Simulation summary

Calculations on Bi2PS in R-3m with PET-MAD-S 1.6 (machine-learned potential) (remark: doubtful: it relaxed to a cell whose proportions differ from the given one's by over 8%) yield a V/N of 25 Å^3/atom. With PBEsol, we obtain for rhombohedral LaFeO3 (-1.2% biaxial strain in the (0001) plane) (remark: doubtful) a V/N of 11 Å^3/atom. When unstrained LaFeO3 (Pnma) is measured, the volume is 12.14 Å³/atom (275 K, diffraction). With PBEsol, we obtain for In2GaPAs2 in P3m1 an elastic stiffness coefficient c44 of 28.72 GPa, a Voigt-Reuss-Hill Poisson ratio ν_VRH of 0.280, a HV (empirical estimate) of 4.861 GPa, a longitudinal sound velocity vl (polycrystalline) of 4.489 km/s, a shear sound speed (polycrystalline) of 2.482 km/s and a ΘD (elastic) of 280.0 K. Calculations on Ba2SrRuSe6 in I4/m with LDA yield a density of states N(E) averaged over approximately EF ± 0.2 eV of 0.718 states/eV per atom, a spin polarization P close to the Fermi level of -31.07 % and a maximum site-projected spin moment of 0.556 μ_B. Calculations on CaHfV2O8 in I-4m2 with PBEsol yield a V/N of 12 Å^3/atom. With PBEsol, we obtain for Ga3AlAs2Sb2 in Pmm2 a ΘD (elastic) of 287.6 K. Calculations on Ag3Sb in Pmmn (+2.25% biaxial strain in the (010) plane, other dimensions held) with PET-OMat-S (machine-learned potential) (remark: without LO-TO splitting) yield a highest optical phonon frequency at Γ of 114 cm⁻¹. Calculations on Pd3In2 in I4/mmm (on the lattice of Pd3Al2) with PBEsol yield a density of states N(E) averaged over approximately EF ± 0.2 eV of 0.312 states/eV per atom. Calculations on 3R-NbSe2 in R3m with HSE06+D3(BJ) yield a minimum optical phonon frequency ω_min at the Γ point (imaginary modes negative) of 146.3 cm⁻¹. With HSE06, we obtain for Ca2CdPd2 in C2/m a V/N of 23 Å^3/atom. With PBEsol, we obtain for MnIr2 in Cmmm (+1.2% uniaxial strain along [010]) a density of states N(E) averaged over approximately EF ± 0.2 eV of 1.006 states/eV per atom, a spin polarization P close to the Fermi level of 18.99 %, a maximum site-projected spin moment of 2.386 μ_B and a strain-induced change in total energy of 1.269 meV atom⁻¹. Calculations on LaYMn2Rh2P4 in C222 with PBEsol yield a bulk elastic modulus of 144 GPa. With PBEsol, we obtain for YAu2Al in Fm-3m (on the lattice of YAu2In) a minimum optical phonon frequency ω_min at the Γ point (imaginary modes negative) of 53.30 cm⁻¹. Calculations on Nb2PtSi2 in Immm (on the lattice of Nb2NiSi2) with r2SCAN yield an average distance from each atom to its closest neighbor of 2.396 Å and an average of the 4 shortest interatomic distances from the Pt site of 2.299 Å. Calculations on GaPbO3 in P-31m (on the lattice of AlPbO3) with PBEsol yield a calculated band gap of 0.2 eV. Calculations on AgZnAsS4 in I-4 with revPBE0 yield a calculated band gap of 3.4 eV.